Simulation summary

LaNb3O9 (C2/m), shells: O 2p / PBEsol-1/2 on O 2p / band gap in PBEsol-1/2 on O 2p 3.66 eV [experiment: LaNb3O9 (perovskite): band gap = 3.22 eV]
Bi₂O₂(TeO₃) (Aem2), shells: O 2p / PBEsol-1/2 on O 2p / band gap in PBEsol-1/2 on O 2p 2.74 eV [experiment: band gap = 3.21 eV]